Calculated properties

| crystal | space group | case | method | remark | result | experimental value |
|---|---|---|---|---|---|---|
| K4BeAs2 | R-3m | - | DFT-PBEsol | doubtful | hole mass (harmonic mean over directions) 2.485 m_e | - |
| RbO4I | No. 216 | - | MACE-MPA-0 (machine-learned potential) | - | volume 24.9 Å³/atom | RbO4I (I41/a): volume 19.04 Å³/atom (diffraction) |
| Mo3P | No. 121 | (001) in-plane biaxial strain of +1% | DFT-PBE | - | density of states within about 0.4 eV of the Fermi level 0.727 states/eV per atom; energy relative to the unstrained cell 3.589 meV/atom; mean in-plane stress, positive in tension 4.028 GPa | - |
| NbAsBr | P3m1 | - | rev-vdW-DF2 | - | formation energy -0.49 eV/atom | - |
| InGa4P5 | No. 82 | at the lattice parameters of InGa4As5 | DFT-r2SCAN | - | mean electron effective mass 0.07 m_e | - |
| In3Al4P3As4 | No. 160 | (0001) in-plane biaxial strain of +1.6% | DFT-PBEsol | - | mean electron effective mass 0.08 m_e | - |
| Co2B | No. 140 | (001) in-plane biaxial strain of +3% | DFT (LDA) | - | lattice constant a 5.016 Å; lattice constant c 3.986 Å; density 8.522 g/cm³; mean distance to the nearest neighbour 2.082 Å; shortest distance from Co to its first shell of neighbours 2.127 Å; longest distance from Co to its first shell of neighbours 2.658 Å | unstrained Co2B (C16 (CuAl2 type), I4/mcm): a = 5.012, c = 4.22 Å; unstrained Co2B (I4/mcm): density 8100 kg/m³ |
| HfMoTi2O8 | No. 89 | - | DFT-PBEsol | - | net magnetic moment 0.17 μB/atom | - |
| TiPtSi | No. 62 | (001) in-plane biaxial strain of +0.8% | DFT-PBE | - | energy relative to the unstrained cell 1.957 meV/atom; mean in-plane stress, positive in tension 2.569 GPa | - |
| AlBP2 | No. 31 | - | rSCAN | doubtful: it includes the strain energy of another functional's geometry | energy relative to the P3m1 order -70.56 meV/atom | - |
| CdB2HfO6 | No. 148 | - | DFT-PBEsol | - | formation energy -2.54 eV/atom | - |
| CaMg2PBi | P3m1 | +1.2% biaxial strain in the (11-20) plane | DFT-PBE | doubtful | mean electron effective mass 0.37 m_e | - |